1. PdGe (P63/mmc): hybrid DFT (HSE06) calculated Eg 0.00 eV
2. Ba2WAlO6 (Fm-3m): DFT (PBEsol) Poisson's ratio (Hill) 0.264, longitudinal wave speed cL in a polycrystal 6.341 km/s, vt (polycrystal) 3.589 km/s, elastic-constant Debye temperature TD 514.9 K
3. Rb4KH5 (R-3m): PBEsol+D3 calculated Eg 2.78 eV
4. BaMg2Si2O7 (C2/c), uniaxial strain ε = +2% along [100]: DFT (PBEsol) total (electronic + ionic) dielectric constant 10.4
5. Y2Ga4ScAlN8 (Amm2), uniaxial strain ε = -2% along [001]: DFT (PBEsol) energy at which optical absorption first reaches 10 per micrometre 3.155 eV, reflectance at 589 nm 24.17 %, n(589 nm) 2.932, extinction coefficient at 589 nm 0.079, n(193 nm) 2.057, extinction coefficient at 193 nm 1.966
6. In5Ga2ScN8 (P3m1): DFT (r2SCAN) electron effective mass m* 0.12 m_e
7. InGa3Al3As7 (R3m), with the lattice vectors of InGa3Al3P7: PET-OMAD-S (machine-learned potential) compression modulus 106 GPa
8. TiPtGe (P4/nmm), (001)-plane biaxial strain: +0.75%: SCAN D(E) averaged from about 0.2 eV below to about 0.2 eV above EF 0.311 states/eV per atom
9. Mn2Co3Pt2Ni (I-4m2): DFT (r2SCAN) net magnetization 1.80 μB per atom
10. NbCo3B2 (P6/mmm): PET-OMat-S (machine-learned potential) E_form -0.40 eV/atom
11. Mo4CrW5Co2 (C2/m): hybrid DFT (HSE06) volume 14.7 Å3/atom
12. Ta4Os2NiPdSn4 (I-4), (001)-plane biaxial strain: -1.5%: DFT (PBEsol) energy difference ΔE with respect to the unstrained lattice 7.448 meV per atom, half-trace of the in-plane stress tensor (compression negative) -4.214 GPa
13. Y3CoAl3Si2 (P-62m), sheared by +1.5% between the [0001] and [1-100] axes: DFT (PBEsol) D(E) averaged from about 0.2 eV below to about 0.2 eV above EF 0.274 states/eV per atom, energy difference ΔE with respect to the unstrained lattice 1.377 meV per atom, τ 1.608 GPa
14. C8H7IO2Ru (P-1): r2SCAN+D3(BJ) theoretical density 2.525 g/cc, mean nearest-neighbor separation 1.241 Å, cell parameter a 6.880 Å, b 7.402 Å, lattice constant c 9.949 Å, average distance from the I site to its first coordination shell 2.726 Å; vs lab value: a = 6.964, b = 7.474, c = 10.068 Å (single crystal, 150 K, single-crystal X-ray diffraction, on the paper's own axes)
15. LaCoPb (P4/nmm): PBEsol+SOC D(E) averaged from about 0.2 eV below to about 0.2 eV above EF 1.003 states/eV per atom, maximum site-projected spin moment 0.882 Bohr magnetons, max. abs. orbital moment on a single atom 0.090 Bohr magnetons
16. Ca2MnSe3 (Cmcm), spins antiparallel between neighbouring (001) planes: DFT (PBEsol) calculated Eg 1.02 eV
17. C6H12P2O8 (P-1): DFT-LDA calculated Eg 1.76 eV
18. InTlF6 (R-3): DFT (PBEsol) volume 15.4 Å3/atom
19. Hf3Al (Pm-3n): DFT (r2SCAN) D(E) averaged from about 0.2 eV below to about 0.2 eV above EF 0.911 states/eV per atom
20. In5AlP4Sb2 (Cm), uniaxial strain ε = +0.5% along [010]: hybrid DFT (HSE06) calculated Eg 0.47 eV
21. Ti2NbSiGe5 (C2), at p = 8 GPa: MS-PBEl D(E) averaged from about 0.2 eV below to about 0.2 eV above EF 0.305 states/eV per atom
22. Hf3ZrSb2As2 (P3m1): optPBE-vdW D(E) averaged from about 0.4 eV below to about 0.4 eV above EF 0.294 states/eV per atom
23. Pb3ZnS4 (P-43m): PET-OMat-S (machine-learned potential) lowest ω_opt(Γ) (< 0 if imaginary) 36.07 cm-1
24. Ga2Te2ClBr (Cm), with the lattice vectors of Al2Te2ClBr: r2SCAN+rVV10+SOC electron effective mass m* 0.33 m_e